First-principles data

- MgGeF₆ (magnesium hexafluorogermanate) [#148], temperature: 300: DFT (r2SCAN) lattice thermal conductivity along c at 300 K by the Boltzmann equation in r2SCAN 9.52 W/(m K)
- Li₂BeBCN [#187]: TASK computed excess of the least direct gap over the band gap in TASK 0.47 eV
- InPb₂Bi(101) slab [#123]: r²SCAN+rVV10 work function 3.93 eV
- Ni₂B (dinickel boride) [#225], (331) slab, no spin: DFT (r2SCAN) surface energy 2.28 J/m²
- Ta₂Nb₂V₇Ge [#156]: DFT (r2SCAN) formation energy -0.20 eV per atom
- Co₄RhIr [#123]: DFT (r2SCAN) energy above competing phases 25 meV/atom, states at Fermi level 0.84 per eV per atom
- PdGeTe [P213]: r²SCAN+rVV10 formation energy -0.30 eV per atom
- ordered Li₂HfW₀.₁₂₅Mo₀.₈₇₅O₆ [#146]: r²SCAN+U bulk modulus 119 GPa
- cubic BAs [F-43m], temperature: 300: DFT (r2SCAN) lattice thermal conductivity along c at 300 K by the Boltzmann equation in r2SCAN 1415.01 W/(m K), rise in the lattice thermal conductivity in r2SCAN at 300 K with one isotope of each element 17.6 %; vs measured: thermal conductivity = 11.4 W/(cm K), or 1140 W/(m K) (zincblende)
- NiPtS2 [Pmmm]: DFT (r2SCAN) bulk modulus 131 GPa
- CoAlB₄ [#65]: DFT (r2SCAN) volume 8.1 Å³ per atom
- GaSn2Si2 [I-4]: r²SCAN+rVV10 density 4.62 g/cm³, energy above competing phases 187 meV/atom, cohesive energy 3.73 eV/atom, states at Fermi level 0.40 per eV per atom
- Ca₂PbGeTe₄ [#6]: r²SCAN+rVV10 magnetic moment 0.00 μB per atom
- Sc₄Zr₃NbN₈ [#139]: isotropic Eliashberg theory in r²SCAN superconducting temperature by isotropic Eliashberg theory 3.1 K
- Na₆AgF₁₂ [#2]: DFT (r2SCAN) largest atomic moment 0.48 μB
- ordered MgSe₀.₅S₀.₅ [#115], temperature: 300: Boltzmann equation in PET-MAD, on a structure that the potential relaxed and DFT didn't mean lattice thermal conductivity at 300 K by the Boltzmann equation in a learned potential 21.80 W/(m K), lattice thermal conductivity in its best direction at 300 K by the Boltzmann equation in a learned potential 23.53 W/(m K), lattice thermal conductivity in its worst direction at 300 K by the Boltzmann equation in a learned potential 18.32 W/(m K), ratio of the best direction's lattice thermal conductivity to the worst's at 300 K by the Boltzmann equation in a learned potential 1.28, mean lattice thermal conductivity with one isotope of each element at 300 K by the Boltzmann equation in a learned potential 23.47 W/(m K), mean width of the phonons, as a share of their frequency, at 300 K by the Boltzmann equation in a learned potential 0.65 %
- Li₂Sr₃Ge₃(112) slab [#63]: r²SCAN+rVV10 surface energy 0.81 J/m²
- NdOF (neodymium oxide fluoride) [#62]: r²SCAN+rVV10 volume 13.7 Å³ per atom; vs measured: NdOF (R-3m): volume = 14.74 Å³/atom (diffraction)
- Ag2Cu9AuO6 [P-3m1], temperature: 300: Boltzmann equation in PET-MAD, on a structure that the potential relaxed and DFT didn't mean lattice thermal conductivity at 300 K by the Boltzmann equation in a learned potential 2.85 W/(m K), lattice thermal conductivity in its best direction at 300 K by the Boltzmann equation in a learned potential 3.34 W/(m K), lattice thermal conductivity in its worst direction at 300 K by the Boltzmann equation in a learned potential 2.61 W/(m K), ratio of the best direction's lattice thermal conductivity to the worst's at 300 K by the Boltzmann equation in a learned potential 1.28, mean lattice thermal conductivity with one isotope of each element at 300 K by the Boltzmann equation in a learned potential 2.87 W/(m K), mean width of the phonons, as a share of their frequency, at 300 K by the Boltzmann equation in a learned potential 2.63 %
- Tb₁₁CdAuGe₈Si₃O₄₂ [#164], element: Ge: PBEsol, harmonic root-mean-square displacement of Ge along one axis at 298 K by PBEsol 0.053 Å
- BaAgP3 [R-3m]: a search for other structures (LDA, from learned potentials' guesses) height above the crystal of the lowest other structure that a search finds -143 meV per atom
- CaYTe₂ [#227]: DFT (r2SCAN) bulk modulus 52 GPa
- CoSbTe [#198]: DFT (r2SCAN) density 8.39 g/cm³, energy above competing phases 43 meV/atom, cohesive energy 3.32 eV/atom; vs measured: CoSbTe (marcasite type, Pnnm): density = 8.11 g/cm³ (298 K, X-ray density)
- orthorhombic cadmium metatitanate [#62]: HSE06, on the structure from r²SCAN electronic permittivity in HSE06 5.71